Calculated properties

When trigonal AuCuSn2 in P-3m1, no. 164 (+1.5% uniaxial strain along [0001]) is calculated with DFT-LDA, the density of states within about 0.2 eV of the Fermi energy is 0.317 states/eV per atom, the avg. Fermi velocity vF is 11.39 10⁵ m/s and the σ_uniaxial (tensile > 0) is 2.134 GPa. We ran DFT-LDA on B11 TiCu and found that its density of states within about 0.2 eV of the Fermi energy is 0.582 states/eV per atom and its avg. Fermi velocity vF is 3.961 10⁵ m/s. When monoclinic FeNiB2 in P2_1/m, no. 11 (+0.8% uniaxial strain along [001]) is calculated with DFT (PBEsol), the lattice constant a is 3.916 Å, the cell length b is 3.005 Å, the c lattice constant is 5.241 Å, the mass per unit volume is 7.334 g/cc, the mean distance to the closest neighbouring atom is 1.945 Å and the smallest first-neighbour distance of iron is 2.080 Å. We ran DFT (PBEsol) on tetragonal TiRu in P4/nmm, no. 129 and found that its density of states within about 0.2 eV of the Fermi energy is 0.838 states/eV per atom and its avg. Fermi velocity vF is 3.281 10⁵ m/s. We ran DFT (PBE) on triclinic KMoS2 in P-1, no. 2 (+1% uniaxial strain along [100]) and found that its mean atomic volume is 20.1 Å^3/atom. When cubic TiGeSi4N8 in F-43m, no. 216 is calculated with GFN1-xTB (tight binding) (remark: without LO-TO splitting), the highest-frequency Γ mode without LO–TO splitting is 746 cm-1. We ran DFT (PBEsol) on rhombohedral AgTlSe2 in R3m, no. 160 and found that its mean atomic volume is 28.4 Å^3/atom. Measurements on AgTlSe2 (P-31m) find a volume of 28.01 Å³/atom (diffraction). We ran GFN1-xTB (tight binding) on beta-Si3N4 in P63/m (+0.8% biaxial strain in the (11-20) plane) and found that its mean atomic volume is 11.4 Å^3/atom. Experimentally, unstrained Si3N4 (P63/m) has a volume of 10.39 Å³/atom (200 K, diffraction).